When Sn2NbS3Se3 (R3) (6 GPa) is calculated with TM, the reflectance at 589 nm is 35.02 %, the refractive index at a wavelength of 589 nm is 3.156, the extinction coefficient κ (λ = 589 nm) is 1.467, the refractive index at a wavelength of 193 nm is 1.851 and the extinction coefficient κ (λ = 193 nm) is 2.384.
We ran DFT-HSE06 on CuNiCo2 (P2_1/m) ([100] axis strained by +3%, remaining dimensions unchanged) and found that its calculated electronic band gap is 0.00 eV.
We ran DFT-PBEsol on Fe2PtCo2Ni2 (C2/m) and found that its density ρ is 11.25 g/cm3, its mean nearest-neighbour (NN) spacing is 2.429 angstrom, its cell parameter a is 7.899 angstrom, its b-axis length is 3.584 angstrom, its lattice constant c is 5.726 angstrom and its β (conventional cell) is 99.38 degrees.
When Ni3Ti-type Pd3Zr is calculated with PBEsol+SOC, the density of electronic states g(E) within roughly 0.4 eV on either side of the Fermi level is 0.195 states/eV per atom.
We ran DFT-PBEsol on AgMnSc2C (P4/mmm) and found that its formation energy per atom is -0.36 eV atom⁻¹.
When C4H21NO6 (P21/m) (at 2 GPa) is calculated with r2SCAN+D3(BJ) (remark: doubtful: two programs disagree under rVV10), the hole effective mass mh* harmonically averaged over directions is 3.640 m₀.
We ran DFT-HSE06 on Ru3WGe4 (R3) and found that its density of electronic states g(E) within roughly 0.2 eV on either side of the Fermi level is 0.340 states/eV per atom.
When AlV2 (I4/mcm) is calculated with DFT-PBEsol, the Poisson's ratio from the Hill-averaged bulk and shear moduli is 0.346.
We ran MS2 on Pd3NbGe2 (P6_3/mmc) and found that its calculated electronic band gap is 0.00 eV.
When NiV (Pm-3m) is calculated with rev-vdW-DF2+SOC, the magnetic moment is 0.61 μB per atom.
We ran evGW0@r2SCAN on ZnMnBa2O2SeS (P3m1) (AFM stacking of FM (0001) layers) and found that its calculated smallest valence-to-conduction band gap at the same k-point is 2.095 eV.
We ran DFT-PBEsol on Mn3STe2 (P3m1) and found that its density ρ is 4.665 g/cm3, its mean nearest-neighbour (NN) spacing is 2.534 angstrom, its cell parameter a is 4.201 angstrom, its lattice constant c is 21.05 angstrom and its avg. NN distance at the Mn site (4 neighbors) is 2.604 angstrom.
When tau-AlMn (P4/mmm) is calculated with WC, the density of electronic states g(E) within roughly 0.2 eV on either side of the Fermi level is 0.573 states/eV per atom, the average electron speed at the Fermi level is 4.640 10⁵ m/s, the electron spin polarization in an energy window around EF is -36.96 % and the maximum site-projected spin moment is 2.415 Bohr magnetons. Experiment gives AlMn (τ, P4/mmm) an ordered moment of 1.94 μB (for Mn).
When Ba2Cu2AsSbF2 (P4mm) (-2.4% biaxial strain in the (001) plane) is calculated with DFT-PBEsol, the mean atomic volume is 20.8 Å³/atom.
When Ta2AgNaN4 (C2) (C2-ordered) is calculated with DFT-PBEsol (remark: doubtful: it relaxed to a cell whose proportions differ from the given one's by over 8%), the average electron effective mass is 0.54 m₀.
When CrNb4TaC3 (Cm) is calculated with mBEEF, the calculated electronic band gap is 0.00 eV.
When ZrSc8N6 (R-3) (3 GPa) is calculated with DFT-r2SCAN, the calculated electronic band gap is 0.00 eV.
When Hf2Mn3Ru (R-3m) is calculated with DFT (LDA) (remark: doubtful), the formation energy per atom is -0.31 eV atom⁻¹.
When MoSe2 (P-6m2) is calculated with SOGGA11, the average electron effective mass is 0.68 m₀. In experiments on MoSe2 (P63/mmc), the electron mass is 0.8 m_e (monolayer).
When WMnSr2O6 (P2_1/c) (+1.6% isotropic strain within the (100) plane) is calculated with DFT-PBEsol (remark: not the ground state), the maximum site-projected spin moment is 4.171 Bohr magnetons, the strain energy is 4.461 meV/atom and the mean biaxial stress (tension positive) is 3.540 GPa. As measured, unstrained WMnSr2O6 (P21/c) has an ordered moment of 4.54 μB (for Mn, 2.4 K, neutron powder diffraction).
When AsS (Fm-3m) is calculated with rev-vdW-DF2, the density ρ is 4.628 g/cm3, the mean nearest-neighbour (NN) spacing is 2.677 angstrom, the cell parameter a is 5.355 angstrom and the smallest separation between any arsenic atom and another atom is 2.677 angstrom. In experiments on AsS (realgar, P21/c), the density is 3.56 g/cm³ (specific gravity).
When SnK2As2 (Ibam) is calculated with DFT-r2SCAN, the mean atomic volume is 34.0 Å³/atom.
When α-Zn3P2 (P42/nmc) (-3% biaxial strain in the (001) plane, other dimensions held) is calculated with revPBE0, the calculated electronic band gap is 1.77 eV. As measured, unstrained Zn3P2 (P42/nmc) has a band gap of 1.5 eV.
We ran AM05 on MnGe (P6/mmm) (in the ferromagnetic phase) and found that its magnetic moment is 0.96 μB per atom. In the lab, MnGe (B20, P213) shows a saturation moment per atom of 0.95 μB (in a saturating field, 5 K, approximate; field-induced technical saturation above about 13 T, helimagnet, magnetization curves).